DFT results

AlGaAsP (Pmm2, orthorhombic), (010) plane strained biaxially by -2.4% by PBE+D3(BJ) → hole mass (harmonic mean over directions) 0.236 m_e
Co₃NiIn₂ (Amm2, orthorhombic) by GGA-PBEsol → formation energy 0.14 eV/atom
Li2TaNbSe6 (R3) by GGA-PBE → density 5.673 g/cm³, mean distance to the nearest neighbour 2.516 Å, lattice constant a 6.632 Å, lattice constant c 17.56 Å, mean distance from the Se site to its 4 nearest neighbours 2.648 Å
SnHfGe₂ (P-4m2, tetragonal) by PET-OMat-S (machine-learned potential) → volume 29.7 Å³/atom
chalcopyrite zinc germanium phosphide by GGA-PBE → volume 20.6 Å³/atom; vs measured: volume = 20.05 Å³/atom (diffraction)
Fe₂OSe (Cmmm, orthorhombic) by GGA-PBEsol → net magnetic moment 0.00 μB/atom
SbScSe2Te (R3m) by LDA (remark: doubtful: it includes the strain energy of another functional's geometry) → formation energy -0.83 eV/atom
Mg2Cd3Te5 (R3m) by r²SCAN → lattice constant a 4.614 Å, lattice constant c 56.35 Å, density 4.909 g/cm³, mean distance to the nearest neighbour 2.814 Å, shortest distance from Cd to its first shell of neighbours 2.834 Å, longest distance from Cd to its first shell of neighbours 2.844 Å
W₃Ru (Pm-3n, cubic) by revPBE → density of states within about 0.2 eV of the Fermi level 1.084 states/eV per atom
Sn3C2Ge (P3m1) by r²SCAN → formation energy 0.72 eV/atom
RuCuAl (F-43m, cubic), (111) plane strained biaxially by -1.5% by PET-MAD-S 1.6 (machine-learned potential) → volume 14.8 Å³/atom
Cu₄InGa₃O₈ (P-3m1, trigonal) by GGA-PBEsol → calculated band gap 0.57 eV
CrN (chromium nitride) (I4/mmm, tetragonal), (001) plane strained biaxially by -4.5% by GGA-PBEsol → lattice constant a 2.754 Å, lattice constant c 4.131 Å, density 6.995 g/cm³, mean distance to the nearest neighbour 1.948 Å, shortest distance from Cr to its first shell of neighbours 1.948 Å, longest distance from Cr to its first shell of neighbours 2.065 Å; vs measured: unstrained CrN (fcc, Fm-3m): density = 6.14 g/cm³
Mn3Pt (P63/mmc), +4.5% uniaxial strain along [1-100] by revPBE → density of states at the Fermi level 0.503 states/eV per atom
TiTaRu₂ (P4/mmm, tetragonal), uniaxial [001] strain of +1% by GGA-PBEsol → volume 14.8 Å³/atom
NaLiTa₂O₆ (R3, rhombohedral), uniaxial [1-100] strain of +3% by GGA-PBEsol → volume 11.5 Å³/atom